Ir4Mn5 (I4/mmm), under 12 GPa pressure; MACE-MPA-0 (machine-learned potential) (remark: not the ground state); atomic volume 12 A^3/atom
VNb8 (I4/mmm), -2.4% uniaxial strain parallel to [001]; DFT-PBEsol; atomic volume 17 A^3/atom
Al4Pd5Mg (P4/mmm), ε_biax = -1% in the (100) plane; DFT-PBEsol; atomic volume 14 A^3/atom
CdClI (C2/m); r2SCAN+rVV10; atomic volume 31 A^3/atom
Hf6AlGaN2 (Amm2), +0.8% uniaxial strain along [001]; BEEF-vdW; atomic volume 17 A^3/atom
ordered In0.625Ga0.375N (C2/m); DFT (r2SCAN); atomic volume 11 A^3/atom
ordered La2Ru2Al0.5Ga0.5 (C2), ε_biax = -2.4% in the (100) plane; DFT-PBEsol; atomic volume 21 A^3/atom
C10H14O4Pt (P-1); rVV10; atomic volume 9 A^3/atom [experiment: volume 9.54 Å³/atom (200 K, diffraction)]
BiPtS (P213); DFT-PBEsol; atomic volume 21 A^3/atom
ordered BaS0.5Te0.5 (P4/nmm); PBEsol+D3(BJ); atomic volume 39 A^3/atom
HgCd3Se2Te2 (R3m), -2% biaxial strain in the (10-10) plane; DFT (r2SCAN); atomic volume 32 A^3/atom
Ag5Si (Amm2); DFT (r2SCAN); atomic volume 17 A^3/atom
F (Pbca); DFT (LDA); atomic volume 12 A^3/atom
GeI3 (R-3), under 8 GPa pressure; HSE06+D3; atomic volume 30 A^3/atom
ordered Ga0.75Al0.25P0.5As0.5 (Fmm2), ε_biax = +1% in the (100) plane; GFN1-xTB (tight binding); atomic volume 23 A^3/atom
AlInCaSe4 (I-4), ε_biax = -1% in the (100) plane; SevenNet-l3i5+D3(BJ) (machine-learned potential); atomic volume 28 A^3/atom